First-principles data

| formula | symmetry | functional | remark | formation energy [eV/atom] | experimental value |
|---|---|---|---|---|---|
| SrHgPb | P63mc | rev-vdW-DF2 | doubtful: it includes the strain energy of another functional's geometry | -0.47 | - |
| VPd | P4/nmm | r2SCAN meta-GGA | - | -0.20 | - |
| Cs3ReO4 | Imm2 | DFT (PBEsol) | - | -1.67 | - |
| Hf₄NiAl | P4/mcc | SOGGA | doubtful: it includes the strain energy of another functional's geometry | -0.28 | - |
| MnCuGa | P-6m2 | PET-OMat-S (machine-learned potential) | - | -0.06 | - |
| ordered In₀.₅Ga₀.₅P | Cm | HSE06 hybrid DFT | - | -0.41 | - |
| InSb₃STe₅ | Cm | DFT-LDA | doubtful: it includes the strain energy of another functional's geometry | -0.16 | - |
| AlGa₄N₃As₂ | P1 | HSE06 hybrid DFT | - | -0.45 | - |
| Hf₂CuZn₆ | P3̄m1 | DFT (PBEsol) | - | -0.16 | - |
| Au₄Cu₂Li₃ | C2/m | vdW-DF3-opt1 | - | -0.34 | - |
| Li₂RaGeTe₃Se | Cm | HSE06 hybrid DFT | - | -1.05 | - |
| Sn₂TeSe₆ | C2/m | vdW-DF-C09 | - | -0.27 | - |
| Zr₄CoIrPt₂Cu₄Al₄ | I4̄2m | r2SCAN+rVV10 | - | -0.66 | - |
| Cu3CaYS4 | P-43m | r2SCAN meta-GGA | - | -0.98 | - |
| ScFeCo2Sb2 | Pmn21 | MACE-MPA-0 (machine-learned potential) | - | -0.30 | - |
| NbCr₅RuPd | Pmm2 | DFT (PBEsol) | - | 0.13 | - |
| Ag3Sb | P63/mmc | r2SCAN-L | - | 0.05 | Ag3Sb (Pmm2): formation enthalpy -0.5199 kJ/mol (powder, EMF) |
| Al2PAs | R-3m | optB88-vdW | doubtful: it includes the strain energy of another functional's geometry | -0.34 | - |
| Y₂PdAu₃Zn₁₀ | Cm | DFT (PBEsol) | - | -0.37 | - |
| Cu₂ZrSTe₂ | C2/m | MACE-MPA-0 (machine-learned potential) | - | -0.66 | - |
| Ba₄Rh₂AuZn | P6̄m2 | PET-OMat-S (machine-learned potential) | - | -0.34 | - |
| Ba₂CaF₆ | Immm | HSE06 hybrid DFT | - | -4.02 | - |
| Sc4CSn2 | I4/mmm | DFT (PBEsol) | - | -0.81 | - |
| ordered LaSe₀.₅S₁.₅ | Pc | MACE-MPA-0 (machine-learned potential) | - | -1.85 | - |
| Pt₃Ag₂ | R3̄m | r2SCAN+SOC | doubtful: it includes the strain energy of another functional's geometry | -0.03 | - |
| CaMg5Se6 | C2/m | HSE06 hybrid DFT | - | -1.52 | - |
| PdSe | P4₂/m | PET-MAD-S 1.6 (machine-learned potential) | - | -0.39 | - |
| PbO | P6₃mc | rVV10 | - | -1.18 | PbO (litharge, tetragonal, B10 type, P4/nmm): formation enthalpy -219.2 kJ/mol (298 K) |
| RbK₂OCl | P4/mbm | r2SCAN-L | - | -1.50 | - |
| CoNi₂Sb | P4/mmm | r2SCAN meta-GGA | - | 0.04 | - |
| HfZrCN | I-4m2 | r2SCAN+SOC | doubtful: it includes the strain energy of another functional's geometry | -1.57 | - |
| Ba₄TeSeH₄ | Cmmm | HSE06 hybrid DFT | - | -1.19 | - |